Calculated properties

At the r²SCAN+D3(BJ) level, ordered Sb2Te0.5Se0.5 (space group P-3m1) shows a formation enthalpy of -0.07 eV/atom.
According to DFT (PBE), LaZn5 (space group P6/mmm) (remark: doubtful: it includes the strain energy of another functional's geometry) has a formation enthalpy of -0.28 eV/atom. In experiments on LaZn5 (P6/mmm), the formation enthalpy is -188 kJ/mol (give or take 0.039, at 298 K, by solution calorimetry in tin).
According to DFT (PBEsol), ordered Zr0.5Ti0.5Ge (space group Amm2) has a formation enthalpy of -0.59 eV/atom.
According to DFT (PBEsol), Na2H6SeSO10 (space group P1) has a formation enthalpy of -1.29 eV/atom.
At the rev-vdW-DF2 level, Rb2Sn2Cl3I3 (space group Pmmm) shows a formation enthalpy of -1.33 eV/atom.
According to DFT (PBEsol), FeCoNi2B2 (space group Fmm2) has a formation enthalpy of -0.31 eV/atom.
According to MS2, ZrMoN2 (space group P3m1) (remark: doubtful: it includes the strain energy of another functional's geometry) has a formation enthalpy of -0.89 eV/atom.
According to r²SCAN+D4, RbC8 (space group P6/mmm) (remark: doubtful: it includes the strain energy of another functional's geometry) has a formation enthalpy of -0.11 eV/atom. Measurements on RbC8 (Fddd) find a formation enthalpy of -0.0559 eV/atom (from graphite and excess metal).
According to PET-OMat-S (machine-learned potential), ordered Si0.5Sn0.5 (space group Pm-3m) has a formation enthalpy of 0.49 eV/atom.
At the DFT (PBEsol) level, LuGa2AlO6 (space group R3) shows a formation enthalpy of -2.62 eV/atom.
At the DFT (PBEsol) level, SrAgSH (space group P4/nmm) shows a formation enthalpy of -0.83 eV/atom.
At the MACE-MPA-0 (machine-learned potential) level, RuPtMn2 (space group F-43m) (remark: not the ground state) shows a formation enthalpy of 0.13 eV/atom.